First-principles data

## tungsten oxytetrafluoride (WOF₄) (P1̄)
DFT-PBE results
remark: it relaxed far from the starting structure
heat of formation: -2.6 eV per atom
lab value: WOF4 (C2/m): formation enthalpy = -1394.4 kJ/mol (298.15 K)

## potassium triborate (KB₃O₅) (P2₁/c)
DFT (r2SCAN) results
lattice parameter along the a axis: 9.305 Å
lattice constant b: 6.645 Å
lattice constant c: 21.099 Å
angle between the a and c axes: 94.43 degrees

## 1T-PtS2 (P-3m1)
RPBE results
remark: it relaxed far from the starting structure
lattice parameter along the a axis: 3.600 Å
lattice constant c: 7.446 Å
lab value: a = 3.55 Å (CdI2 type)

## B2 FeTi
DFT (r2SCAN) results
B0: 206 GPa

## Co-Ga compound CoGa₃ (P4₂/mnm)
r2SCAN0 results
mean atomic volume: 15 Å^3/atom
lab value: volume = 15.64 Å³/atom (diffraction)

## PtHg2 (P4/mmm)
DFT (r2SCAN) results
binding energy per atom relative to free atoms: 2.31 eV per atom

## Lu2O3 (Ia-3)
BLYP results
heat of formation: -3.7 eV per atom
lab value: formation enthalpy = -1878.2 kJ/mol, or -3.8932 eV/atom (298.15 K)

## orthorhombic zinc monoantimonide (Pbca)
hybrid DFT (HSE06) results
elastic constant C33: 96.2 GPa
elastic constant C44: 22.5 GPa
elastic constant C66: 36.6 GPa